Computed values

In the lab, Pd7Se2 (P21/c) shows a volume of 15.46 Å³/atom (diffraction). At the r2SCAN+rVV10 level, Pd₇Se₂ (P2₁/c, #14) shows an average volume per atom of 16 Å^3/atom.

According to r2SCAN, Mg₂InSbN₄ (Pc, #7) has an average volume per atom of 14 Å^3/atom.

According to PBEsol, Cu3Au-type Ni₃In has a ρ of 9.67 g/cm^3, an E_compound − E_competing phases of 41 meV/atom and a density of states at the Fermi level of 1.02 per eV per atom.

At the r2SCAN+rVV10, without spin-orbit coupling, at 300 K level, GeTeS (P21/c) shows an electron density-of-states effective mass of 1.77 m_e and a density of states effective mass of holes mdh of 4.08 m_e.

At the r2SCAN+rVV10 level, NdMg₅Sb₄ (P-3m1, #164) shows a modulus of rigidity (G) of 21 GPa and a Young's modulus of elasticity of 55 GPa.

At the HSE06 level, InCrO3 (R3c) shows a calculated minimum direct energy gap of 3.70 eV.

At the r2SCAN+U level, GeVO(PO4) (P-1) shows a formation energy from the elements of -2.2 eV atom⁻¹.

Experimentally, ZnSnP2 (I-42d) has a density of 4.527 g/cm³ (chalcopyrite, X-ray). According to r2SCAN, chalcopyrite ZnSnP2 (I-42d) has a ρ of 4.52 g/cm^3, an E_compound − E_competing phases of -26 meV/atom and an E_coh of 3.15 eV atom⁻¹.

At the G0W0@r2SCAN level, Na₂UTe₂O₁₀ (C2/m, #12) shows a one-shot GW band gap of 4.50 eV.

At the the study of a defect (r2SCAN, against HSE06's band edges) level, interstitial Ag in β-Si3N4 (P63/m) shows a defect formation enthalpy at mid-gap EF under the growth conditions most favourable to the defect of 3.15 eV and a formation energy of the interstitial with the Fermi level at midgap, referenced to the pure element of 3.15 eV.

Measurements on Li2ZnSnS4 (Pc) find a band gap of 2.87 eV (powder, diffuse reflectance). At the G0W0@r2SCAN level, wurtz-kesterite Li₂ZnSnS₄ (start: r²SCAN) shows a minimum over k of Ec(k) − Ev(k) in r2SCAN-based G0W0 of 3.97 eV and a minimum direct gap minus fundamental gap from G0W0 on top of r2SCAN of 0.00 eV.

At the r2SCAN level, a (103)-oriented surface of MnFe₂Ga₃ (P4/mmm, #123) (slab: large) shows a hydrogen adsorption energy calculated with the r²SCAN functional of -0.39 eV, an oxygen adsorption energy calculated with the r²SCAN functional of -0.56 eV and a r2SCAN adsorption energy of H relative to that of O of 0.17 eV.

At the r2SCAN level, a (010)-oriented surface of Ca₂Ga₂O₅ (Ima2, #46) shows a specific surface energy of 1.3 J m⁻².

According to r2SCAN+U ΔSCF, scaled to measurement, lanthanum borogermanate stillwellite (P3₁, #144) has an est. first 4f-to-5d transition energy of Ce(III) in absorption of 4.34 eV.

At the r2SCAN level, a (210)-oriented surface of Mo₂RhB₂ (Pnnm, #58) shows a specific surface energy of 3.0 J m⁻².

According to r2SCAN, Fe₅Al₆ (I4/mmm, #139) has an average formation energy E_f for a vacancy set of 1.00 eV.